Calculated properties

At the HSE06@PBE level, zinc blende ZnS in F-43m (under uniaxial strain of -2% in the [111] direction) shows a calculated VBM–CBM gap of 3.34 eV. Measurements on unstrained ZnS (β, F-43m) find a band gap of 3.6 eV (0 K).
According to PBEsol, HgZnS2 in Cm (-0.8% biaxial strain in the (001) plane) has a mh* (harmonic average over directions) of 0.161 m₀.
According to SevenNet-0 (machine-learned potential), Ta4NbC5 in R-3m has a V/N of 11.3 Å³ per atom.
At the rigid-ion Morse (force field) level, scrutinyite-type SnO2 (P = 6 GPa) shows a V/N of 11.5 Å³ per atom. In the lab, SnO2 (P42/mnm) at ambient pressure shows a volume of 11.91 Å³/atom (diffraction).
According to r2SCAN, tetragonal BiSn in I-4m2 has a lowest ω_opt(Γ) (< 0 if imaginary) of 45.06 cm^-1.
At the PBE level, TaNbV2N4 in Pm (+0.75% uniaxial strain along [100]) shows a V/N of 9.9 Å³ per atom.
According to PBE, tetragonal RuFe in P4/mmm (remark: doubtful) has a D(E) averaged from about 0.2 eV below to about 0.2 eV above EF of 1.427 states/eV per atom and a ⟨vF⟩ of 4.261 10⁵ m/s.
According to MACE-MPA-0 (machine-learned potential), B1 LiH has a V/N of 8.0 Å³ per atom. Experiment gives it a volume of 8.45 Å³/atom (diffraction).
At the PBE level, orthorhombic MoW4Nb3 in Cmm2 shows a longest W–X distance (X = first-shell neighbor) of 3.236 Å.
According to PBE, cubic ZrPbO3 in Pm-3m has a conduction-band effective mass of 0.28 m₀.
At the rev-vdW-DF2 level, hexagonal ZrN in P63/mmc (remark: doubtful) shows a ⟨vF⟩ of 4.584 10⁵ m/s.
According to SevenNet-0 (machine-learned potential), Ca2HfMnBi4 in P-4m2 has a lowest ω_opt(Γ) (< 0 if imaginary) of 26.42 cm^-1.
At the r2SCAN level, orthorhombic Ni3Pt3Fe2 in Cmmm (P = 20 GPa) shows a magnetization M of 1.27 Bohr magnetons per atom.
According to PBE, tetragonal SnPbO3 in I4/m has a V/N of 18.3 Å³ per atom. Experimentally, SnPbO3 (Fd-3m) has a volume of 15.39 Å³/atom (diffraction).
At the GW (G0W0 from PBEsol) level, cubic ZrBaO3 in Pm-3m (-2% (111) biaxial strain) shows a calculated VBM–CBM gap of 4.60 eV. Experiment gives unstrained ZrBaO3 (Pm-3m) a band gap of 4.97 eV (powder, 295 K, diffuse reflectance).
According to PBE+D3(BJ), orthorhombic SnO in Pmn21 (-0.5% (010) biaxial strain) (remark: without LO-TO splitting) has a highest phonon wavenumber at q = 0 (without LO–TO splitting) of 462 cm^-1.
At the PBE level, LiNbO3-type SnMgO3 (uniaxial ε_[0001] = -3%, ε⊥ = 0) shows a calculated VBM–CBM gap of 2.68 eV. In the lab, SnMgO3 (phase not stated) shows an optical gap of 3.38 eV (film, direct allowed, spray-deposited from 1:1 Mg:Sn solution, annealed at 500 C, Tauc plot).
At the PBEsol level, orthorhombic CoPtFe2 in Cmmm shows a V/N of 12.2 Å³ per atom.
At the LDA level, trigonal InCu3 in P-3m1 shows a lattice constant a of 2.800 Å, a lattice constant c of 8.156 Å, a crystal density of 9.156 g/cm^3, a nearest-neighbor distance averaged over all atoms of 2.530 Å, a minimum distance from Cu to its nearest neighbors of 2.454 Å and a longest Cu–X distance (X = first-shell neighbor) of 2.800 Å.
According to PBEsol, hcp Fe in P63/mmc has a crystal density of 9.448 g/cm^3, a nearest-neighbor distance averaged over all atoms of 2.379 Å, a lattice constant a of 2.429 Å, a lattice constant c of 3.843 Å and an average nearest-neighbor distance at the 12-coordinate Fe site of 2.404 Å. As measured, Fe (phase not stated) has a density of 7900 kg/m³ (100 K).
At the PBE level, hexagonal GaMn3 (with the lattice vectors of Mn3Sn) (remark: doubtful) shows a magnetization M of 2.17 Bohr magnetons per atom. In experiments on unstrained GaMn3 (Ni3Sn type (D0_19), P63/mmc), the saturation moment per atom is 0.015 μB (0 K, from saturation magnetization).
According to r2SCAN, trigonal Sb2AlP2As in P3m1 (remark: doubtful: so small a gap may close between the k-points) has a calculated VBM–CBM gap of 0.08 eV.
According to PBEsol, spherocobaltite (CoCO3) (uniaxial ε_[0001] = +3%, ε⊥ = 0) has a magnetization M of 0.00 Bohr magnetons per atom.
At the AM05 level, monoclinic GeSi2O6 in C2 (remark: doubtful: it includes the strain energy of another functional's geometry) shows a formation energy from the elements of -2.38 eV per atom.